* orthorhombic digold trisulfide (Au$_{2}$S$_{3}$) (space group Fdd2, orthorhombic), (010) face, 7.2 Å film: PBE valence band maximum below the vacuum level 5.3 eV
* SnSi2Ge3 (space group Pmn21), (100) surface, 8.1 Å film, hydrogen-capped: HSE06 valence band maximum below the vacuum level 4.9 eV
* Ga2TeSe (space group P3m1), sheet, 2 layers: LDA (remark: doubtful) valence band maximum below the vacuum level 5.5 eV
* tetragonal rutile stannic oxide (001), 8.0 Å film: WC valence band maximum below the vacuum level 6.5 eV; vs measured: SnO2 (P42/mnm): ionisation energy 8.6 eV
* BiSbSe$_{3}$, freestanding sheet: PBE valence band maximum below the vacuum level 5.5 eV
* rock-salt yttrium mononitride (110), 6.9 Å film: TPSS valence band maximum below the vacuum level 2.7 eV
* orthorhombic hafnium germanate (HfGeO$_{4}$) (space group Cmmm, orthorhombic), (100) face, 6.5 Å film: vdW-DF2 valence band maximum below the vacuum level 8.2 eV
* 2H epsilon-gallium(II) selenide, freestanding sheet, 1 layer: LDA valence band maximum below the vacuum level 6.1 eV; vs measured: GaSe (P-6m2): ionisation energy 5.4 eV (ultraviolet photoemission in ultrahigh vacuum)
* orthorhombic Ga$_{2}$BAsSb$_{2}$ (100) (space group Imm2, orthorhombic), 7.9 Å film: PBEsol valence band maximum below the vacuum level 4.4 eV
* anti-CdCl2-type cesium monoxide (11$\bar{2}$0) (space group R$\bar{3}$m, rhombohedral), 4.1 Å film: LDA valence band maximum below the vacuum level 2.4 eV
* monoclinic niobium oxide diiodide (NbOI$_{2}$) (space group C2, monoclinic), freestanding sheet, 1 layer: PBE+D3(BJ) valence band maximum below the vacuum level 5.2 eV
* scandium mononitride (ScN), (001) slab, about 11 Å thick, with In for the outermost Sc: LAK valence band maximum below the vacuum level 4.0 eV